Calculated properties

[MS-PBEl] AlCo₂Ta (space group #225): average DOS within approximately ±0.4 eV of the Fermi level = 0.228 states/eV per atom, spin polarization near the Fermi level = 98.45 %, largest single-site spin moment (m_max) = 1.125 μB; vs lab value: ordered moment = 0.75 μB (for Co)
[PET-OMat-S (machine-learned potential)] Mo₁₀B₄AsP (space group #97): formation energy per atom = -0.35 eV atom⁻¹
[WC] Pt₃Rh(100) surface (space group #139), 3.9 Å thick (remark: doubtful): average DOS within approximately ±0.2 eV of the Fermi level = 1.530 states/eV per atom
[r2SCAN-L] cubic perovskite FeSrO₃ (space group #221): magnetic moment = 0.71 μ_B/atom; vs lab value: saturation moment per atom = 0.7 μB (in a saturating field, 4 K, pulsed-field magnetization along [111])